First-principles data

## CsPbClBr2 [P4/mmm]
PBE+D3(BJ) results
remark: without LO-TO splitting
ω_max(Γ): 159 cm^-1

## ordered In0.5Ga0.25Al0.25P [Cm], (001) biaxial strain, ε = -1%
DFT-PBEsol results
remark: without LO-TO splitting
ω_max(Γ): 433 cm^-1

## TiNbMo2 [Fm-3m]
optB88-vdW results
remark: without LO-TO splitting
ω_max(Γ): 261 cm^-1

## SiGe [P3m1], +3% biaxial strain in the (0001) plane
MACE-MPA-0 (machine-learned potential) results
remark: without LO-TO splitting
ω_max(Γ): 394 cm^-1
experiment: Si0.5Ge0.5 (diamond-type random alloy, Fd-3m): highest zone-centre phonon = 490 cm⁻¹ (film, 300 K, Raman scattering)

## KLaHf2O6 [Pmm2]
PET-OMat-S (machine-learned potential) results
remark: without LO-TO splitting
ω_max(Γ): 755 cm^-1

## TiMoS4 [P-6m2]
GFN1-xTB (tight binding) results
remark: doubtful: it relaxed to a cell whose proportions differ from the given one's by over 8%; without LO-TO splitting
ω_max(Γ): 394 cm^-1

## rutile tin(IV) oxide, biaxially strained by +1.5% in the (110) plane, cell otherwise fixed
DFT-r2SCAN results
remark: without LO-TO splitting
ω_max(Γ): 732 cm^-1
experiment: unstrained SnO2 (rutile, P42/mnm): highest zone-centre phonon = 776 cm⁻¹ (single crystal, B2g, Raman)

## Zn2CdHgS4 [P-42m]
PET-OMat-S (machine-learned potential) results
remark: without LO-TO splitting
ω_max(Γ): 289 cm^-1

## wurtzite cadmium(II) selenide
DFT (LDA) results
remark: without LO-TO splitting
ω_max(Γ): 193 cm^-1

## iron monoaluminide [Pm-3m], uniaxial strain ε = -2% along [001]
EAM (force field) results
remark: without LO-TO splitting
ω_max(Γ): 270 cm^-1

## Zn3S2Te [I-4m2], (001) biaxial strain, ε = -3%
DFT-PBE results
remark: without LO-TO splitting
ω_max(Γ): 306 cm^-1

## layered lithium chromite
MACE-MPA-0 (machine-learned potential) results
remark: not the ground state; without LO-TO splitting
ω_max(Γ): 512 cm^-1
experiment: highest zone-centre phonon = 589 cm⁻¹ (powder, Raman scattering at ambient conditions)